Formula; Symmetry; System; Functional; Remark; Result; expt.
Sr3Ga2O6; I4/mmm; -; r2SCAN; -; "density 5.52 g/cm3; decomposition energy ΔEd (compound minus competing phases) 15 meV atom⁻¹; cohesive energy per atom 5.18 eV/atom"; -
iridium ditelluride (IrTe2); C2/m, monoclinic; -; r2SCAN; -; cell volume per atom 24.3 Å³/atom; IrTe2 (C2): volume = 23.77 Å³/atom (100 K, diffraction)
Mg23Ba6; Fm-3m, cubic; -; r²SCAN+rVV10; -; formation energy per atom -0.09 eV/atom; -
TlSe-type GaInTe2; -; -; r2SCAN; -; cell volume per atom 30.9 Å³/atom; -
AlNiHf; P-62m, hexagonal; -; r²SCAN+rVV10; -; "density 9.55 g/cm3; decomposition energy ΔEd (compound minus competing phases) -65 meV atom⁻¹; cohesive energy per atom 5.78 eV/atom; density of states at the Fermi level 0.32 per eV per atom"; -
CrTeBr; Pmmn, orthorhombic; -; r²SCAN+rVV10; -; cell volume per atom 26.4 Å³/atom; -
PdSc; Pm-3m, cubic; neutral Pd vacancy defect; r²SCAN with the RPA's correction; -; Pd vacancy formation energy with RPA correction 2.28 eV; -
Sc8RuCu2; C2/m; -; r2SCAN; -; total magnetic moment per atom 0.00 Bohr magnetons per atom; -
NiTi3Si3; C2/m, monoclinic; -; r2SCAN; -; cell volume per atom 14.1 Å³/atom; -
Cu6Pd6La(013) surface; Immm, orthorhombic; -; r2SCAN; -; surface energy 1.55 J/m^2; -
UZnBa2O6; Fm-3m, cubic; -; HSE06; -; calculated Eg 3.62 eV; -
Co2Dy2I(0001) surface; P6_3/mmc, hexagonal; -; r2SCAN; on the Dy side of (0001), next to Dy; "ΔE‡_diss(NH3*, r²SCAN) 0.87 eV; dissociative adsorption barrier of gas-phase NH3 (r2SCAN) 0.03 eV; adsorption energy ΔE_ads of NH3 dissociated into neighboring fragments, calculated with r2SCAN -2.38 eV; ETS for NH3 dissociation in r2SCAN 0.028 eV"; -